{"formula": "LiC2HO4·H2O", "sg": "P1", "xc": "r2SCAN+rVV10", "energy of formation [eV per atom]": -1.3}
{"formula": "LuBiO4", "sg": "C2/c", "xc": "DFT (r2SCAN)", "energy of formation [eV per atom]": -2.2}
{"formula": "bismuth(III) selenide", "sg": "P21/m", "xc": "r2SCAN+rVV10", "energy of formation [eV per atom]": -0.4, "observed": "Bi2Se3 (R-3m): formation enthalpy -139.6 kJ/mol (powder, 298 K, EMF of concentration cells)"}
{"formula": "PdMn2O6", "sg": "C2/m", "xc": "r2SCAN+U+rVV10", "energy of formation [eV per atom]": -1.3}